{"formula": "HfNb2N", "sg": "P4/nmm", "case": "+1% biaxial strain in the (001) plane", "xc": "r²SCAN+SOC", "volume [Å³ per atom]": 15.2}
{"formula": "Ba3SrHf2Se6S2", "sg": "C2", "xc": "MACE-MPA-0 (machine-learned potential)", "transverse speed of sound in a polycrystal [km/s]": 1.571, "elastic Debye temperature [K]": 162.8}
{"formula": "TiWRu4Al2", "sg": "P4/mmm", "xc": "AM05", "formation energy [eV per atom]": -0.63}
{"formula": "Ti4Ta4SiGe3", "sg": "Amm2", "case": "under biaxial strain of +2.4% in the (100) plane", "xc": "HSE03", "density of states within about 0.4 eV of the Fermi level [states/eV per atom]": 0.478, "energy relative to the unstrained cell [meV/atom]": 22.95, "mean in-plane stress, positive in tension [GPa]": 8.704}
{"formula": "Cu2ZnSnS4", "sg": "I-42m", "case": "+1.5% uniaxial strain along [100]", "xc": "LDA", "volume [Å³ per atom]": 18.9, "experimental value": "unstrained Cu2ZnSnS4 (I-4): volume 20.02 Å³/atom (293 K, diffraction)"}
{"formula": "gallium phosphate", "sg": "I-4", "case": "+1.5% [110] uniaxial strain", "xc": "PBEsol", "energy relative to the unstrained cell [meV/atom]": 0.248, "uniaxial stress, positive in tension [GPa]": 0.508}
{"formula": "Cu2In3", "sg": "P-3m1", "xc": "PBEsol", "Drude plasma energy (mean over directions) [eV]": 7.561, "Drude plasma energy (in the basal plane) [eV]": 7.632, "Drude plasma energy (along c) [eV]": 7.417, "resistivity times mean free path, ρλ (mean over directions) [10⁻¹⁶ Ω m²]": 9.622, "resistivity times mean free path, ρλ (in the basal plane) [10⁻¹⁶ Ω m²]": 9.595, "resistivity times mean free path, ρλ (along c) [10⁻¹⁶ Ω m²]": 9.678}
{"formula": "GaP2", "sg": "Pa-3", "case": "on the lattice of SiP2", "xc": "HSE06", "remark": "doubtful", "density of states within about 0.4 eV of the Fermi level [states/eV per atom]": 0.333}
{"formula": "rock-salt HfC", "sg": "Fm-3m", "case": "+0.5% uniaxial strain along [110]", "xc": "rVV10", "volume [Å³ per atom]": 12.8}
{"formula": "LaYCN2O2", "sg": "P3m1", "case": "under 10 GPa", "xc": "evGW0@PBEsol", "calculated band gap [eV]": 5.50}
{"formula": "VMoSi2", "sg": "Pmm2", "xc": "r²SCAN+rVV10", "density of states within about 0.2 eV of the Fermi level [states/eV per atom]": 0.564, "mean Fermi velocity [10⁵ m/s]": 4.001, "Drude plasma energy (mean over directions) [eV]": 4.561, "resistivity times mean free path, ρλ (mean over directions) [10⁻¹⁶ Ω m²]": 11.16}
{"formula": "Bi2SbS", "sg": "R-3m", "xc": "vdW-DF2", "density of states within about 0.2 eV of the Fermi level [states/eV per atom]": 0.681, "mean Fermi velocity [10⁵ m/s]": 7.595}